Computed values

[DFT-LDA] MgGeP2 (I-42d): volume = 21 Å³ per atom
[r2SCAN+SOC] PbCs₂Cl₂At₂ (I4/mmm, No. 139), pressurized to 1.5 GPa: computed smallest direct gap = 1.510 eV
[PET-MAD-S 1.6 (machine-learned potential)] Ca₃BaGe₈ (R32, No. 155), ε_[0001] = -3%, uniaxial: lowest optical phonon at the zone centre (negative if imaginary) = -54.47 cm⁻¹
[DFT-LDA] CrAu₂O₂ (P3̄m1, No. 164), (0001) biaxial strain, ε∥ = +1%, ε⊥ = 0 (remark: doubtful): density of states within about 0.2 eV of the Fermi level = 0.485 states/eV per atom
[HISS] AgBTe₂ (C2/m, No. 12): density of states within about 0.2 eV of the Fermi level = 0.235 states/eV per atom
[DFT (PBEsol)] Li₄KNBr₂ (R3̄m, No. 166): bulk modulus = 31 GPa
[r2SCAN meta-GGA] SnMn₂CdO₆ (R3, No. 146): energy of formation = -1.8 eV per atom
[DFT (PBEsol)] L12 ZrRh3 (Pm-3m), +2.4% biaxial strain in the (111) plane: volume = 15 Å³ per atom [experiment: unstrained ZrRh3 (Pm-3m): volume = 14.68 Å³/atom (diffraction)]